DFT results

At the GGA-PBEsol level, AsCl4FFr2O [I4mm] (uniaxial [001] strain of -1.6%) (remark: without LO-TO splitting) shows a highest zone-center phonon of 834 cm⁻¹.

At the PET-MAD-S 1.6 (machine-learned potential) level, BaSrAg2P2 [P-3m1] (-2.4% biaxial strain in the (0001) plane) (remark: without LO-TO splitting) shows a highest zone-center phonon of 252 cm⁻¹.

According to vdW-DF2, CoMo [P4/mmm] (same cell size and shape as MoIr) (remark: without LO-TO splitting) has a highest zone-center phonon of 103 cm⁻¹.

According to r2SCAN meta-GGA, Au2HgSiS2Se2 [C2] (on the lattice of Ag2HgSiS2Se2) (remark: without LO-TO splitting) has a highest zone-center phonon of 474 cm⁻¹.

At the GGA-PBEsol level, MgY2GeO6 [R-3] (remark: without LO-TO splitting) shows a highest zone-center phonon of 710 cm⁻¹.

At the r2SCAN meta-GGA level, Co3RuSr8 [Pm-3m] (remark: doubtful; without LO-TO splitting) shows a highest zone-center phonon of 133 cm⁻¹.

At the PET-OMAD-S (machine-learned potential) level, AgRh2Y3 [P4/mmm] ((001) biaxial strain, ε_∥ = +1.5%, ε_⊥ = 0) (remark: without LO-TO splitting) shows a highest zone-center phonon of 181 cm⁻¹.

At the GGA-PBEsol level, MgCd3O4 [P-43m] (-1.5% uniaxial strain along [110]) (remark: without LO-TO splitting) shows a highest zone-center phonon of 493 cm⁻¹.

According to PET-OMat-S (machine-learned potential), AlMo2Ti3 [P4/mmm] (remark: without LO-TO splitting) has a highest zone-center phonon of 303 cm⁻¹.

At the GGA-PBEsol level, S2Sc2Se [Immm] (remark: without LO-TO splitting) shows a highest zone-center phonon of 327 cm⁻¹.

According to GGA-PBEsol, HgILiSe [R3m] (remark: without LO-TO splitting) has a highest zone-center phonon of 339 cm⁻¹.

At the HSE06 hybrid DFT level, Na2GeTeO6 [R-3] (on the lattice of Na2TiTeO6) (remark: without LO-TO splitting) shows a highest zone-center phonon of 803 cm⁻¹.

At the SOGGA level, Al4PAs2Sb [R3m] (remark: without LO-TO splitting) shows a highest zone-center phonon of 425 cm⁻¹.

According to PET-OMat-S (machine-learned potential), MnPbPd2 [Fm-3m] (under biaxial strain of -1.2% in the (001) plane) (remark: without LO-TO splitting) has a highest zone-center phonon of 148 cm⁻¹.

At the GGA-PBEsol level, YAlF6 [Fm-3m] (+1.5% biaxial strain in the (001) plane) (remark: without LO-TO splitting) shows a highest zone-center phonon of 624 cm⁻¹.

According to GGA-PBEsol, Cd2Mg2SSe3 [P3m1] (under biaxial strain of +1% in the (11-20) plane) (remark: without LO-TO splitting) has a highest zone-center phonon of 345 cm⁻¹.

According to PET-OMat-S (machine-learned potential), HfSnTiZr [P4mm] (remark: without LO-TO splitting) has a highest zone-center phonon of 203 cm⁻¹.

According to r2SCAN meta-GGA, CuGeP2 [I-42d] (+2% biaxial strain in the (001) plane, other dimensions held) (remark: without LO-TO splitting) has a highest zone-center phonon of 344 cm⁻¹.

According to GGA-PBEsol, ordered Cd0.75Hg0.25S [Cmmm] (remark: without LO-TO splitting) has a highest zone-center phonon of 269 cm⁻¹.

According to GGA-PBEsol, Ga7N2P2As3 [R3m] (remark: without LO-TO splitting) has a highest zone-center phonon of 578 cm⁻¹.

At the MACE-MPA-0 (machine-learned potential) level, D022 Pt3Ta [I4/mmm] (remark: without LO-TO splitting) shows a highest zone-center phonon of 140 cm⁻¹.

At the r2SCAN meta-GGA level, SnB2TiS6 [R-3] (remark: without LO-TO splitting) shows a highest zone-center phonon of 812 cm⁻¹.

At the PET-OMAD-S (machine-learned potential) level, wurtzite CdS [P63mc] (-0.75% uniaxial strain along [1-100]) (remark: without LO-TO splitting) shows a highest zone-center phonon of 295 cm⁻¹. In experiments on CdS (F-43m), the highest zone-centre phonon is 246 cm⁻¹ (film, 4.1 nm, 100 K, in situ resonant Raman).

At the r2SCAN meta-GGA level, Cd2Hg3STe4 [Cm] (remark: without LO-TO splitting) shows a highest zone-center phonon of 254 cm⁻¹.

According to GGA-PBEsol, Co3Fe2Pd [P4mm] (remark: without LO-TO splitting) has a highest zone-center phonon of 283 cm⁻¹.

According to GGA-PBEsol, LuN4Sc3 [P-6m2] (remark: without LO-TO splitting) has a highest zone-center phonon of 613 cm⁻¹.

At the r2SCAN+D3(BJ) level, BrH phase III [Cmc21] (under 1 GPa pressure) (remark: without LO-TO splitting) shows a highest zone-center phonon of 2245 cm⁻¹.

At the PET-OMat-S (machine-learned potential) level, Nb3Pd2 [I4/mmm] (+3% biaxial strain in the (001) plane, other dimensions held) (remark: without LO-TO splitting) shows a highest zone-center phonon of 196 cm⁻¹.

According to SevenNet-l3i5 (machine-learned potential), CaLuNO [Pmma] (remark: without LO-TO splitting) has a highest zone-center phonon of 561 cm⁻¹.

At the GGA-PBEsol level, monoclinic AlNbO4 [C2/m] (remark: without LO-TO splitting) shows a highest zone-center phonon of 928 cm⁻¹.

At the DFT-LDA level, AlHgScZn [F-43m] (remark: without LO-TO splitting) shows a highest zone-center phonon of 203 cm⁻¹.

According to r2SCAN meta-GGA, ordered Sr0.75Ca0.25Br2 [I4/mmm] (uniaxial [001] strain of +3%) (remark: without LO-TO splitting) has a highest zone-center phonon of 152 cm⁻¹.